B3NPAs (space group Cm) was studied in hybrid DFT (HSE06) (remark: doubtful: it includes the strain energy of another functional's geometry), where its ΔEf equals -0.12 eV atom⁻¹.

Within DFT (LDA), Zr5Fe4Rh (space group P4/mmm) is found to have a mean density of states in a window of roughly ±0.2 eV centred on EF of 0.692 states/eV per atom, a spin polarisation of the electronic states near the Fermi level of 31.33 % and a maximum local spin moment of 0.566 μ_B.

Neutral antisite titanium on the hafnium sublattice (TiHf) in ordered Hf0.5Ti0.5MoN (space group Pm) (vs. pure elements, 24 atoms/cell) was studied in r2SCAN+SOC (remark: doubtful: it includes the strain energy of another functional's geometry), where its defect formation energy equals -0.27 eV.

Within BEEF-vdW, a sulfur dopant on an oxygen site (SO) (site 3 of 3) in La3SnO3 (space group P-1) (1/12 substitution) (remark: doubtful) is found to have a mean density of states in a window of roughly ±0.4 eV centred on EF of 0.240 states/eV per atom.

Fe2PtNi (space group I4/mmm) was studied in DFT (r2SCAN), where its mean density of states in a window of roughly ±0.2 eV centred on EF equals 0.602 states/eV per atom, its average Fermi velocity equals 4.972 10⁵ m/s, its spin polarisation of the electronic states near the Fermi level equals -55.05 % and its maximum local spin moment equals 3.111 μ_B.

A selenium dopant on a germanium site (SeGe) in α-PbO2-type GeO2 (1/8 substitution) was studied in hybrid DFT (HSE06), where its energy of substitution equals 5.29 eV.

Pb3CdSn2S6 (space group P-1) was studied in DFT (PBEsol), where its a-axis length equals 4.098 Å, its unit-cell edge length b equals 8.193 Å and its length of lattice vector c equals 9.133 Å.

An yttrium dopant on a strontium site (YSr) in layered perovskite Sr2RuO4 (space group I4/mmm) (1/10 substitution) was studied in hybrid DFT (HSE06) (remark: doubtful: this method may have relaxed the cell to another structure than the given one), where its energy of substitution equals -2.22 eV.

Within DFT (r2SCAN), the (010) surface plane of PtPd5Cu6 (space group Cmmm) (d_slab = 6.3 Å) is found to have an E_surf of 1.68 J/m2.

The (010) surface of PbN3Br (space group Pnma) (4.2 Å film) was studied in PET-MAD-S 1.6 (machine-learned potential), where its E_surf equals 0.13 J/m2.

Within DFT (LDA), a neutral antimony vacancy defect (VSb) (site 1 of 2) in ordered GaAs0.25Sb0.75 (space group P-4m2) (calculated in a cell of 32 atoms) is found to have a calculated energy gap between occupied and unoccupied states of 0.000 eV.

The (010) surface plane of Sc3Cu (space group Pnma) (d_slab = 4.3 Å) was studied in hybrid DFT (HSE06) (remark: doubtful), where its work function φ equals 3.12 eV.

Within hybrid DFT (HSE06), Ag2Al (space group C2/c) is found to have a calculated VBM–CBM gap of 0.00 eV.

The (100) surface plane of Pr2O2Te (space group I4/mmm) (d_slab = 4.0 Å) was studied in DFT (PBEsol), where its mean density of states in a window of roughly ±0.2 eV centred on EF equals 2.646 states/eV per atom, its spin polarisation of the electronic states near the Fermi level equals 100 % and its maximum local spin moment equals 1.843 μ_B.

VS2 (space group Cmce) was studied in mBEEF, where its net magnetic moment μ equals 0.33 μB per atom.

Within HSE06+D3(BJ), neutral antisite antimony on the hafnium sublattice (SbHf) in HfSbSe4 (space group C2/m) (calculated in a cell of 36 atoms) is found to have a mean density of states in a window of roughly ±0.4 eV centred on EF of 0.274 states/eV per atom.

ordered In0.8Ga0.2As0.4Sb0.6 (space group I-4m2) was studied in DFT (PBEsol) (remark: without LO-TO splitting), where its highest-frequency Γ mode without LO–TO splitting equals 215 cm⁻¹.

Within DFT (PBEsol), ordered Zn0.75Hg0.25S (space group P6_3mc) is found to have a ΔEf of -0.64 eV atom⁻¹.

Within hybrid DFT (HSE06), a neutral indium vacancy defect (VIn) (next to 12 Cu and 4 In) in HfCu8In3 (space group P3m1) (calculated in a cell of 36 atoms) is found to have a mean density of states in a window of roughly ±0.4 eV centred on EF of 0.223 states/eV per atom.

Within rev-vdW-DF2, a two-dimensional crystal of PtNiS4 (space group P2/m) (2L) is found to have a work function φ of 5.61 eV.

Within MS-B86bl, the (100) surface plane of CaPd2InGa (space group P4/nmm) (d_slab = 4.3 Å) is found to have a mean density of states in a window of roughly ±0.2 eV centred on EF of 0.486 states/eV per atom.

Within DFT (PBEsol), a germanium dopant on a sulfur site (GeS) (site 3 of 3) in HfS3 (space group P2_1/m) (1/24 substitution) (remark: doubtful: it includes the strain energy of another functional's geometry) is found to have an energy of substitution of 4.30 eV.

A two-dimensional crystal of InSiTe3 was studied in hybrid DFT (HSE06), where its electron affinity equals 4.23 eV.

Pd2AgCu3 (space group P4/mmm) was studied in DFT (PBEsol), where its volume equals 13.3 A^3/atom.

As measured, Cs2WBr6 (Fm-3m) has a volume of 34.34 Å³/atom (diffraction). Cs2WBr6 (space group Fm-3m) was studied in PET-OMat-S (machine-learned potential), where its volume equals 37.9 A^3/atom.

Within DFT (PBEsol), a neutral Sn vacancy (site 1 of 5) in Sn5Ge4Si (space group Cm) (30-atom cell) is found to have a mean density of states in a window of roughly ±0.4 eV centred on EF of 0.260 states/eV per atom.

Within hybrid DFT (HSE06), a neutral antimony vacancy defect (VSb) (4-fold site) in La2Pd4AgSb3 (space group P-4m2) (calculated in a cell of 30 atoms) is found to have a mean density of states in a window of roughly ±0.4 eV centred on EF of 0.393 states/eV per atom.

Within r2SCAN+SOC, the (110) surface plane of Co2AlSi (space group P4/mmm) (d_slab = 3.8 Å) (remark: doubtful) is found to have a net magnetic moment μ of 0.53 μB per atom.

A neutral mercury vacancy defect (VHg) (site 1 of 2) in CdHgZnSe3 (space group P3m1) (calculated in a cell of 36 atoms) was studied in DFT (r2SCAN), where its mean outward NN displacement Δr around the defect equals -0.277 Å and its maximum host-atom displacement Δr_max equals 0.296 Å.

The (10-10) surface plane of Zr3PtCu2Al3 (space group P-62m) (d_slab = 11.4 Å) was studied in HSE12s, where its mean density of states in a window of roughly ±0.2 eV centred on EF equals 0.416 states/eV per atom.

An arsenic dopant on a niobium site (AsNb) in WC-type NbN (1/18 substitution) was studied in PET-OMAD-S (machine-learned potential), where its energy of substitution equals 4.47 eV.

ordered Ca3Ga0.5Al0.5 (space group I4/mmm) was studied in DFT (r2SCAN), where its ΔEf equals -0.18 eV atom⁻¹.